Calculated properties

r²SCAN run on Ca2AlNbO6 (P21/c) (remark: of the electrons alone, at long wavelengths) finished: optical anisotropy Δn = 0.0159
HSEsol run on diaspore (aluminium oxide hydroxide) (Pnma, #62) finished: calculated lowest direct bandgap = 7.90 eV
vdW-DF-cx run on FeSi-type manganese silicide finished: Mn spin moment = 0.94 μB; vs expt.: ordered moment 0.4 μB (cubic B20, for Mn, 0 K)
PBEsol run on alpha-BIBO, using the r²SCAN-relaxed structure (remark: on the structure from r²SCAN) finished: electronic part of the relative permittivity (εel) = 3.54; vs expt.: electronic permittivity 3.3 (monoclinic, single crystal, along c, 300 K, polarized IR reflectivity)